Calculated properties

At the r2SCAN level, PbS3TeZn3 in Pm shows a volume of 24.3 Å³/atom.
According to HSEsol, BaBr2CdO2Pb in Cm has a volume of 23.8 Å³/atom.
According to HSE06, aluminum in R-3m has a volume of 16.3 Å³/atom. Experimentally, Al (Fm-3m) has a volume of 16.41 Å³/atom (diffraction).
At the PET-OMAD-S+D3(BJ) (machine-learned potential) level, wurtzite GaAs in P63mc (-1.5% biaxial strain in the (11-20) plane) shows a volume of 21.6 Å³/atom. Measurements on unstrained GaAs (F-43m) find a volume of 22.59 Å³/atom (diffraction).
According to SOGGA11, gallium nitride has a volume of 11.4 Å³/atom. As measured, it has a volume of 11.52 Å³/atom (diffraction).
According to PET-OMAD-S (machine-learned potential), AlCuIrNb in F-43m has a volume of 14.5 Å³/atom.
At the r²SCAN+D3(BJ) level, K2Na2O4Sn in C2/m shows a volume of 15.6 Å³/atom.
At the rVV10 level, HfS2Te2Zr in Cm (biaxial ε∥ = +2%, (100) plane) shows a volume of 28.3 Å³/atom.
According to HSE06, AsCuNaO4 in I-4 has a volume of 14.3 Å³/atom. When AsCuNaO4 (P21/c) is measured, the volume is 12.06 Å³/atom (293 K, diffraction).
According to LDA, half-Heusler TiCoSb in F-43m (+2.4% biaxial strain in the (001) plane) has a volume of 16.5 Å³/atom.
According to PBEsol, BaCaAg2P2 in P-3m1 has a volume of 22.4 Å³/atom.
At the HSE03 level, B4V3 in Immm shows a volume of 8.3 Å³/atom. Experiment gives it a volume of 8.52 Å³/atom (diffraction).